DFT results

| formula | space group | case | method | remark | highest-frequency Γ mode without LO–TO splitting [cm^-1] | lab value |
|---|---|---|---|---|---|---|
| SnZnRhRu | F$\bar{4}$3m, cubic | - | HISS | without LO-TO splitting | 219 | - |
| Sn$_{2}$Si$_{7}$C | R3m, rhombohedral | (0001) in-plane biaxial strain of +1.5%, no out-of-plane cell relaxation | r²SCAN | without LO-TO splitting | 714 | - |
| Mo$_{2}$P$_{3}$ | P$\bar{6}$m2, hexagonal | (0001) in-plane biaxial strain of +2.25%, no out-of-plane cell relaxation | HISS | without LO-TO splitting | 579 | - |
| quartz-type GeO$_{2}$ | - | -1.5% (0001) biaxial strain | DFT-LDA | without LO-TO splitting | 864 | unstrained GeO2 (P3121): highest zone-centre phonon 960 cm⁻¹ (Raman) |
| Ba3Sr2SnS6 | C2 | - | MACE-MPA-0 (machine-learned potential) | without LO-TO splitting | 232 | - |
| Hf$_{2}$N$_{2}$O | I4/mmm, tetragonal | - | r²SCAN | doubtful; without LO-TO splitting | 801 | - |
| Hg$_{3}$Mn$_{5}$S$_{8}$ | P3m1, trigonal | - | GGA-PBEsol | not the ground state; without LO-TO splitting | 305 | - |
| In$_{6}$N$_{2}$P$_{2}$SbAs | P1, triclinic | - | GGA-PBEsol | without LO-TO splitting | 504 | - |
| AuRb$_{2}$As | Cmcm, orthorhombic | lattice parameters set to Cs$_{2}$AuAs values | HSE | without LO-TO splitting | 194 | - |
| CsHI$_{2}$ | I4/mcm, tetragonal | - | PBEsol+D3(BJ) | without LO-TO splitting | 1071 | - |
| GaW$_{2}$C | R3m, rhombohedral | lattice parameters set to V$_{2}$GaC values | MACE-MPA-0 (machine-learned potential) | without LO-TO splitting | 579 | - |
| YZnCuSi2 | I-4m2 | - | PET-OMAD-S (machine-learned potential) | without LO-TO splitting | 451 | - |
| TaFeF$_{6}$ | Fm$\bar{3}$m, cubic | - | r²SCAN | doubtful: the result may have an error that comes from the set-up or the analysis; without LO-TO splitting | 541 | - |
| Sc$_{4}$Te$_{3}$ | R$\bar{3}$m, rhombohedral | - | r²SCAN+rVV10 | without LO-TO splitting | 229 | - |
| VGe$_{2}$ | I4/mmm, tetragonal | - | GGA-PBEsol | without LO-TO splitting | 245 | - |
| CaLa2Te3 | P-3m1 | +5.4% shear strain between [0001] and [1-100] | PET-OMat-S (machine-learned potential) | without LO-TO splitting | 193 | - |
| Y$_{3}$MgO | Pm$\bar{3}$m, cubic | - | rev-vdW-DF2 | without LO-TO splitting | 368 | - |
| AgPt$_{2}$V | P4/mmm, tetragonal | - | GGA-PBEsol | without LO-TO splitting | 296 | - |
| ZnMoBa$_{2}$N | P4/mmm, tetragonal | - | SevenNet-l3i5 (machine-learned potential) | without LO-TO splitting | 251 | - |
| Rh$_{3}$Si | I4/mcm, tetragonal | - | PET-OMAD-S (machine-learned potential) | without LO-TO splitting | 404 | - |
| 1T-SnSe2 | P-3m1 | +1% uniaxial strain along [0001] | rev-vdW-DF2 | without LO-TO splitting | 237 | - |
| Ti$_{4}$CN$_{2}$ | I4/mmm, tetragonal | - | GGA-PBEsol | without LO-TO splitting | 730 | - |
| AlGeTe2 | R-3m | on the lattice of InGeTe2 | r²SCAN | without LO-TO splitting | 204 | - |
| BiSr$_{2}$Cs$_{2}$As | P4mm, tetragonal | - | PET-OMAD-S (machine-learned potential) | without LO-TO splitting | 141 | - |
| MgSrBaAs$_{2}$ | Cmc2$_{1}$, orthorhombic | at 1.5 GPa | GGA-PBEsol | without LO-TO splitting | 282 | - |
| SnLa$_{3}$O | Pm$\bar{3}$m, cubic | (001) in-plane biaxial strain of +1.6%, no out-of-plane cell relaxation | DFT-LDA | without LO-TO splitting | 367 | - |
| Au$_{2}$SrTe$_{2}$ | I4/mmm, tetragonal | - | DFT-LDA | without LO-TO splitting | 137 | - |
| Cs3Cl2Br | P-3m1 | - | GGA-PBEsol | without LO-TO splitting | 136 | - |
| Eu$_{6}$STe$_{5}$ | C2/m, monoclinic | - | MACE-MPA-0 (machine-learned potential) | without LO-TO splitting | 169 | - |
| InNi$_{2}$Pt$_{3}$ | P4/mmm, tetragonal | lattice parameters set to Pt$_{3}$Ni$_{2}$Au values | PET-OMat-S (machine-learned potential) | without LO-TO splitting | 230 | - |
| CsTl2InCl6 | R3 | - | r²SCAN | without LO-TO splitting | 265 | - |
| Ra2MgCaSe4 | P2/m | - | PET-MAD-S 1.6+D3(BJ) (machine-learned potential) | without LO-TO splitting | 242 | - |